First-principles data

## AuO (P4₂/mmc)
BEEF-vdW results
atomic volume: 16 Å^3/atom

## ZrCo₂As₂ (I4/mmm)
BLYP results
atomic volume: 16 Å^3/atom

## ordered Mg₀.₅Zn₀.₅S₀.₇₅Se₀.₂₅ (Pm)
PET-OMat-S (machine-learned potential) results
atomic volume: 23 Å^3/atom

## BaGe₂Te₃ (P3̄m1)
revTPSS results
atomic volume: 31 Å^3/atom

## monoclinic BaBiO3 (C2/m), -2% biaxial strain in the (001) plane
SevenNet-l3i5 (machine-learned potential) results
atomic volume: 17 Å^3/atom
experiment: unstrained BaBiO3 (C2/m): volume 16.51 Å³/atom (diffraction)

## MgTaPt2 (P4/mmm)
MS-B86bl results
atomic volume: 16 Å^3/atom

## TaNiCuZn (F4̄3m)
r2SCAN results
atomic volume: 13 Å^3/atom

## CaMgScAg₃ (I4/mmm)
r²SCAN+D3(BJ)-ATM results
atomic volume: 21 Å^3/atom

## In (indium metal) (R3̄m)
LDA results
atomic volume: 30 Å^3/atom
experiment: In (I4/mmm): volume 25.49 Å³/atom (diffraction)

## IrRh₂Zn (I4̄m2)
PBEsol results
atomic volume: 14 Å^3/atom

## Cu₂NiSiO₄ (P2/m), -0.8% uniaxial strain along [001]
r2SCAN results
atomic volume: 10 Å^3/atom

## CuNiO2 (Pmmm)
r2SCAN results
remark: doubtful
atomic volume: 9 Å^3/atom